With PBEsol+DMFT, we obtain for Mn2CuGe (P4/mmm) a maximum long-time d-shell magnetic moment in the paramagnetic phase of 3.042 μB and a largest instantaneous d-electron local moment of 3.318 μB.
Calculations on the MnFeNiGa (110) surface (F-43m, cubic) (4.0 Å thick film) with PBEsol+SOC yield a total magnetic moment per atom of 1.6 μ_B/atom.
Calculations on the Ba2SrPd (010) surface (Immm, orthorhombic) (12.1 Å thick film) with r2SCAN yield a density of states N(E) averaged over approximately EF ± 0.2 eV of 0.915 states/eV per atom.
With r2SCAN+rVV10, we obtain for the (110) surface of Hf2FeCu (Fm-3m) (6.7 Å film) a total magnetic moment per atom of 0.1 μ_B/atom.
With r2SCAN, we obtain for Ru2AlSi (P4/mmm) a density of states N(E) averaged over approximately EF ± 0.4 eV of 0.411 states/eV per atom.
Calculations on TaTi5In2 (I4/mmm) with r2SCAN+rVV10+SOC yield a V/N of 18 Å³ per atom.
Calculations on Cu2CdSnSSe3 (Cm, monoclinic) with HSE06 yield a calculated band gap of 0.8 eV.
Calculations on BeSe8 (P1, triclinic) (dopants far apart) with HSE12s yield a calculated largest gap near EF of 1.051 eV and a calculated HOMO-LUMO energy gap ΔEHL of 1.051 eV.
With AM05, we obtain for a Zr-for-Ta substitution in TaMoCo5Pt (Amm2, orthorhombic) (dopant: Zr, 25%) a density of states N(E) averaged over approximately EF ± 0.4 eV of 0.950 states/eV per atom, an electron spin polarization in an energy window around EF of -6.85 %, a net magnetic moment of the simulation cell (spin only) of 5.449 μB and a highest spin magnetic moment among all atomic sites of 0.379 μB.
With PBEsol, we obtain for the MnP-type PtGe (110) surface (4.7 Å thick film) a work function of 4.8 eV.
With r2SCAN, we obtain for the Hf4Sb2AsP (11-20) surface (P-3m1, trigonal) (3.8 Å thick film) a calculated band gap of 0.0 eV.
With r2SCAN+D3(BJ)-ATM, we obtain for the neutral Ag self-interstitial in Ag5Cu2 (I4/mmm, tetragonal) (35-atom simulation cell) a density of states N(E) averaged over approximately EF ± 0.4 eV of 0.261 states/eV per atom.
With HSE06, we obtain for the NbAlC (110) surface (P4/nmm, tetragonal) (4.4 Å thick film) a calculated band gap of 0.0 eV.
With WC, we obtain for a P-for-S substitution (next to 4 Hg) in Hg3ZnS2Se2 (Pmm2, orthorhombic) (on 1 of 8 sublattice sites) (remark: doubtful: it includes the strain energy of another functional's geometry) an energy of substitution of 1.4 eV.
With r2SCAN, we obtain for the Cd5SeTe4 (010) surface (Imm2, orthorhombic) (11.3 Å thick film) a specific surface energy of 0.3 J/m2.
With DD-r2SCANH, we obtain for Ga2Al3P5 (Cm, monoclinic) a photon energy at which the absorption coefficient reaches 10 μm⁻¹ of 3.993 eV, an optical reflectivity at a wavelength of 589 nm of 24.32 %, a refractive index at a wavelength of 589 nm of 2.946, an optical extinction coefficient at a wavelength of 589 nm of 0.000, a refractive index at a wavelength of 193 nm of 2.291 and an optical extinction coefficient at a wavelength of 193 nm of 2.927.
Experimentally, In0.5Al0.5P (zincblende random alloy, F-43m) has a smallest direct gap of 2.6 eV (film, low-temperature optical absorption). Calculations on a Se-for-P substitution (site 1 of 6) in InAlP2 (Pm, monoclinic) (on 1 of 12 sublattice sites) with r2SCAN yield a calculated largest gap near EF of 1.582 eV and a calculated HOMO-LUMO energy gap ΔEHL of 0.000 eV.
Calculations on a P-for-O substitution (4-fold site) in BaNb4O6 (Cmmm, orthorhombic) (on 1 of 18 sublattice sites) with r2SCAN+D3(BJ) yield a density of states N(E) averaged over approximately EF ± 0.4 eV of 0.268 states/eV per atom.
With r2SCAN, we obtain for a Ta-for-Zr substitution (site 2 of 3) in Zr5Ti2N7 (I4/mmm, tetragonal) (dopant: Ta, 10%) a lattice parameter a of 3.174 Å, a length of lattice vector c of 31.44 Å, a ⟨d⟩ from the doped site to its 6 NNs of 2.255 Å and a change in average atomic volume of -1.055 %.
With r2SCAN, we obtain for a Fe-for-Mo substitution in Mo2C (P-31m, trigonal) (on 1 of 18 sublattice sites) a density of states N(E) averaged over approximately EF ± 0.4 eV of 0.595 states/eV per atom, an electron spin polarization in an energy window around EF of -3.84 %, a net magnetic moment of the simulation cell (spin only) of 3.056 μB and a highest spin magnetic moment among all atomic sites of 2.791 μB.
With r2SCAN, we obtain for a neutral C-on-N antisite defect (site 2 of 4) in Zr3Nb5C4N4 (P1, triclinic) (32-atom simulation cell) a density of states N(E) averaged over approximately EF ± 0.4 eV of 0.321 states/eV per atom.
Experimentally, MgZn2O3 (alloy, P63mc) has a band gap of 3.99 eV (film, optical transmission). With HISS, we obtain for the (110) surface of MgZn2O3 (C2221) (8.6 Å film) a calculated direct gap Eg,dir of 3.785 eV.
With r2SCAN+SOC, we obtain for La3ZnIn2 (P-3m1, trigonal) a calculated band gap of 0.0 eV.
Calculations on Ti3In (Fm-3m, cubic) with LDA yield a density of states N(E) averaged over approximately EF ± 0.4 eV of 1.610 states/eV per atom, an electron spin polarization in an energy window around EF of -6.27 % and a highest spin magnetic moment among all atomic sites of 0.858 μB.